DFT results

Mn5SSe3Te in R3m by SevenNet-l3i5 (machine-learned potential) (remark: not the ground state) -> formation energy -0.34 eV atom⁻¹
Rb2NbSeI2Br3 in #42 by r²SCAN+D3(BJ)-ATM (remark: doubtful: it includes the strain energy of another functional's geometry) -> formation energy -1.48 eV atom⁻¹
SnPb2O4 in P1 by r2SCAN meta-GGA (remark: doubtful: it includes the strain energy of another functional's geometry) -> formation energy -1.33 eV atom⁻¹
CuInSiTe4 in #82 by PBEsol+D3(BJ) -> formation energy -0.07 eV atom⁻¹
Hf2InN in #160 by r2SCAN meta-GGA -> formation energy -1.12 eV atom⁻¹
YIn2Al in #123 by vdW-DF2 -> formation energy -0.27 eV atom⁻¹
MoNb2AlC2 in #156 by DFT (PBEsol) -> formation energy -0.44 eV atom⁻¹
Ti5Cu in #65 by DFT (PBEsol) -> formation energy 0.02 eV atom⁻¹
Fe3MoAl2 in #156 by HSE06 hybrid DFT -> formation energy -0.06 eV atom⁻¹
HfRh2Zn in #225 by SCAN -> formation energy -0.94 eV atom⁻¹
Ni2CuAl in #123 by HSE06 hybrid DFT (remark: doubtful: it includes the strain energy of another functional's geometry) -> formation energy -0.40 eV atom⁻¹; vs experiment: Ni2CuAl (alloy, Pm-3m): formation enthalpy = -155.6 kJ/mol (high-temperature direct reaction calorimetry)
Sr2FeCuO6 in R-3 by AM05 (remark: doubtful: it includes the strain energy of another functional's geometry) -> formation energy -1.76 eV atom⁻¹
MgSnTe2 in #166 by r2SCAN meta-GGA -> formation energy -0.59 eV atom⁻¹
Co2PtPdSi2 in #99 by vdW-DF-cx -> formation energy -0.57 eV atom⁻¹
Cs3F2Br in #164 by DFT (PBEsol) -> formation energy -2.38 eV atom⁻¹
ordered Cd0.75Zn0.25S0.5Te0.5 in #160 by PET-OMat-S (machine-learned potential) -> formation energy -0.54 eV atom⁻¹